Computed values

At the DFT-PBEsol level, TiMnGa2 (space group Cmmm) (+1.5% biaxial strain in the (001) plane) shows an a-axis lattice constant of 5.440 Å, a lattice parameter b of 10.98 Å, a length of lattice vector c of 3.821 Å, a ρ_calc of 7.052 g/cc, an average nearest-neighbor distance ⟨dNN⟩ of 2.658 Å and a smallest first-neighbour distance of gallium of 2.645 Å.

At the HSE06@PBE level, ordered Ge0.25Si0.75 (space group P2/m, #10) ((001) biaxial strain, ε = +1.6%) (remark: doubtful: a single step from semilocal orbitals may not be sound here) shows a calculated minimum direct energy gap of 0.647 eV.

According to vdW-DF-cx, NaCs5Se3 (space group P-62m, #189) has a formation energy per atom of -1.18 eV/atom.

At the DFT-PBEsol level, body-centered cubic columbium (external pressure of 8 GPa) shows a D(E) averaged from about 0.2 eV below to about 0.2 eV above EF of 1.427 states/eV per atom and a Fermi-surface average of vF of 5.920 10⁵ m/s.

According to WC, Mo6Co7 (space group R-3m) (+1.6% biaxial strain in the (0001) plane) has a calculated bandgap of 0.00 eV.

In experiments on W (Im-3m), the volume is 15.85 Å³/atom (diffraction). According to DFT (LDA), wolfram (space group Im-3m, #229) has a volume of 15.5 A^3/atom.

At the DFT (r2SCAN) level, CoRu5 (space group P-3m1, #164) shows a D(E) averaged from about 0.4 eV below to about 0.4 eV above EF of 0.882 states/eV per atom, a spin polarization near EF of -8.42 % and a largest on-site spin moment of 1.722 μB.

At the DFT-PBEsol level, Cu2Ni2Co (space group R3m, #160) ((0001) biaxial strain, ε = -1.5%) shows a volume of 10.5 A^3/atom.